TiAg (Pmma), +2.4% biaxial strain in the (010) plane by EAM (force field) → volume per atom 18 Å3/atom; vs experiment: unstrained TiAg (P4/mmm): volume 17.17 Å³/atom (diffraction)
SrCa2Cd3O6 (C2/m) by DFT-r2SCAN → electron effective mass m* 0.30 m₀
GeTe<sub>2</sub> (P-3m1, #164) by DFT (LDA) (remark: doubtful) → mean Fermi speed 10.20 10⁵ m/s
PtNi2Pb (I-4m2), on the lattice of PtNi2Ga by r2SCAN+rVV10 → theoretical band-gap energy 0.0 eV
Ag8Al (I4/mmm) by HISS → lowest zone-centre optic mode frequency (negative when imaginary) 79.40 cm-1
GaAsS4 (I-4) by DFT-PBEsol → low-frequency dielectric constant 10
CuNiLaCa (Amm2, #38), [001] axis strained uniaxially by -1.5% by PET-OMAD-S (machine-learned potential) (remark: doubtful: it relaxed to a cell whose proportions differ from the given one's by over 8%; without LO-TO splitting) → highest optical phonon frequency at Γ 204 cm-1
Bi<sub>3</sub>Zn<sub>4</sub>Ba<sub>2</sub>P (C222, #21), under biaxial strain of +1.5% in the (001) plane by DFT-HSE06 → ⟨σ<sub>∥</sub>⟩ (tension positive) 1.299 GPa
Sc<sub>3</sub>C (R-3c, #167) by DFT-PBEsol → volume per atom 18 Å3/atom
GaZn<sub>3</sub> (I4/mmm, #139) by MS2 → heat of formation 0.0 eV per atom
FeB (P-6m2, #187) by DFT-HSE06 (remark: without LO-TO splitting) → highest optical phonon frequency at Γ 649 cm-1
ZnHfN2 (I-42d) by DFT (LDA) → volume per atom 13 Å3/atom
Zn<sub>2</sub>Pb<sub>2</sub>S<sub>3</sub>Se (P3m1, #156) by DFT (LDA) → volume per atom 26 Å3/atom
Sn2S2SeTe (P3m1), -1% uniaxial strain along [1-100] by rVV10 → volume per atom 27 Å3/atom
stannite SnCdCu<sub>2</sub>S<sub>4</sub> (I-42m, #121), uniaxial strain ∥ [001]: +2.4%, transverse dimensions constant by DFT-PBEsol → strain energy 3.410 meV atom⁻¹, stress along the uniaxial loading direction (positive for tension) 2.172 GPa
Ru<sub>2</sub>LaMgGe<sub>2</sub> (P4mm, #99) by DFT-PBEsol (remark: without LO-TO splitting) → highest optical phonon frequency at Γ 275 cm-1
Nb<sub>2</sub>WTiC<sub>4</sub> (P3m1) by PET-OMat-S (machine-learned potential) (remark: doubtful: the cell is unstable against strain in DFT) → incompressibility 274 GPa
Mg2STe (R3m), +3% shear strain between [1-100] and [0001] by DFT-PBEsol (remark: without LO-TO splitting) → highest optical phonon frequency at Γ 367 cm-1
HgCd<sub>5</sub>S<sub>6</sub> (P3m1, #156) by SOGGA11-X → theoretical band-gap energy 3.4 eV
BN (Fmm2, #42) by DFT-HSE06 (remark: doubtful: it includes the strain energy of another functional's geometry) → heat of formation -1.3 eV per atom; vs experiment: BN (hexagonal, P63/mmc): formation enthalpy -60.7 kcal/mol (298 K, combustion calorimetry)
AcCsSeTe (R3m, #160) by PET-OMat-S (machine-learned potential) → VRH shear modulus G 13.92 GPa, Young's modulus (Voigt–Reuss–Hill average) 35.09 GPa, elastic stiffness constant C<sub>11</sub> 46.56 GPa, elastic stiffness constant C<sub>12</sub> 14.36 GPa, elastic stiffness constant C<sub>13</sub> 14.90 GPa, elastic stiffness constant C<sub>33</sub> 39.02 GPa
Mo<sub>4</sub>WNb (P3m1, #156) by DFT-HSE06 → electronic density of states near the Fermi level (within about 0.2 eV) 0.406 states/eV per atom
Si<sub>3</sub>C (Imm2, #44), under biaxial strain of -4.5% in the (001) plane by vdW-DF3-opt2 → electronic density of states near the Fermi level (within about 0.2 eV) 0.241 states/eV per atom, strain energy 39.10 meV atom⁻¹, ⟨σ<sub>∥</sub>⟩ (tension positive) -8.863 GPa
SiGe (P4322), +2.4% uniaxial strain along [001] by DFT-r2SCAN → mean lateral strain ε<sub>lat</sub> -0.605 %
MgO (Fm-3m, #225), +4.5% [001]/[110] shear strain by DFT-HSE06 → theoretical band-gap energy 6.3 eV; vs experiment: unstrained MgO (Fm-3m): band gap 7.8 eV
AlCd<sub>2</sub> (Cmmm, #65) by HISS (remark: without LO-TO splitting) → highest optical phonon frequency at Γ 195 cm-1
Cu<sub>4</sub>TiMg (Cmmm, #65), fixed MgTiAu<sub>4</sub> cell by PET-OMAD-S (machine-learned potential) (remark: without LO-TO splitting) → highest optical phonon frequency at Γ 209 cm-1
ScInGaAl (Pmmm) by r2SCAN+SOC (remark: doubtful) → mean Fermi speed 6.289 10⁵ m/s
Zn2MgAl2 (I4/mmm) by PET-MAD-S 1.6 (machine-learned potential) (remark: without LO-TO splitting) → highest optical phonon frequency at Γ 337 cm-1
V<sub>2</sub>Ta (Cmcm, #63) by HSEsol+SOC → electronic density of states near the Fermi level (within about 0.2 eV) 0.925 states/eV per atom
CuPt-ordered GaAlAs2 (R3m) by revM06 → theoretical direct band gap 3.180 eV
NaAlTe2 (I-42d) by DFT-PBEsol → volume per atom 33 Å3/atom